PdFe in P-6m2 by EAM (force field) -> bulk modulus 160 GPa
HfZrTa2Si4 in Pm by r²SCAN -> density of states within about 0.2 eV of the Fermi level 0.357 states/eV per atom
CaSO4 (calcium sulfate) in #216, under 1 GPa pressure by PBEsol (remark: doubtful) -> hole mass (harmonic mean over directions) 3.688 m_e
PbZnS2 in P3m1 by GLLB-SC (remark: doubtful) -> mean electron mass 0.46 m_e
β-Ta in P42/mnm, -3% uniaxial strain along [001] by PBEsol -> density of states within about 0.4 eV of the Fermi level 0.835 states/eV per atom, energy relative to the unstrained cell 11.45 meV/atom, uniaxial stress, positive in tension -6.711 GPa
rutile ruthenium dioxide, +1.2% isotropic strain within the (001) plane by PET-MAD-S 1.6 (machine-learned potential) -> volume 10.6 Å³/atom; vs measured: unstrained RuO2 (P42/mnm): volume 10.45 Å³/atom (diffraction)
CoAuCuIn in F-43m, -1.2% biaxial strain in the (110) plane by LDA (remark: doubtful) -> strain normal to the (110) plane 1.110 %
Al2AsP in P-4m2, +3% uniaxial strain along [001], other dimensions held by LDA -> computed smallest direct gap 1.404 eV
NaInO2 (sodium indate) in #99 by PBEsol (remark: doubtful) -> density of states within about 0.2 eV of the Fermi level 0.135 states/eV per atom
PbSiS3 in R3c, +2% uniaxial strain along [0001], other dimensions held by HSE06 -> computed smallest direct gap 2.214 eV
GaN (gallium nitride) in #187 by r²SCAN+rVV10 -> volume 13.1 Å³/atom; vs measured: GaN (P63mc): volume 11.52 Å³/atom (diffraction)
scheelite-type NaO4I, +1.5% isotropic strain within the (001) plane by GLLB-SC -> mean electron mass 0.80 m_e
fcc nickel by PBE+D2 -> volume 10.4 Å³/atom; vs measured: volume 10.94 Å³/atom (293 K, diffraction)
BaPtSn in #187 by PBE -> energy of formation -0.77 eV/atom
ordered Ga0.5Al0.5As0.5Sb0.5 in #156, under 4 GPa pressure by PBEsol -> volume 24.3 Å³/atom
ScAlAs2 in #123 by WC -> computed band gap 0.00 eV
D022 tantalum trialuminide, uniaxial strain ε = +2% along [110] by PBEsol -> density of states within about 0.2 eV of the Fermi level 0.162 states/eV per atom, mean Fermi velocity 3.410 10⁵ m/s, energy relative to the unstrained cell 5.629 meV/atom, uniaxial stress, positive in tension 5.624 GPa
rhombohedral lithium niobate in #161, under 3 GPa pressure by PBEsol -> volume 10.3 Å³/atom; vs measured: LiNbO3 (R3c) at ambient pressure: volume 10.62 Å³/atom (diffraction)
Na2TaVO6 in #225, under 12 GPa pressure by PET-MAD-S 1.6+D3(BJ) (machine-learned potential) -> volume 10.6 Å³/atom
Sc3AlO6 in #146 by MACE-MPA-0 (machine-learned potential) -> elastic constant C44 90.75 GPa, Poisson's ratio (Hill average) 0.284, longitudinal speed of sound in a polycrystal 8.767 km/s, transverse speed of sound in a polycrystal 4.817 km/s, elastic Debye temperature 717.4 K
AlN in Fm-3m, +2.4% shear strain between [001] and [110] by r²SCAN -> computed smallest direct gap 6.088 eV; vs measured: AlN (F-43m): smallest direct gap 5.93 eV (film, spectroscopic ellipsometry)
ordered Sn0.5Ge0.4Si0.1 in #160 by SevenNet-l3i5 (machine-learned potential) -> energy of formation 0.06 eV/atom
WSSe, freestanding sheet, in-plane εxx = εyy = +2% by PBEsol -> computed band gap 1.47 eV
RuMnPtNi in #47 by SevenNet-0 (machine-learned potential) -> bulk modulus 198 GPa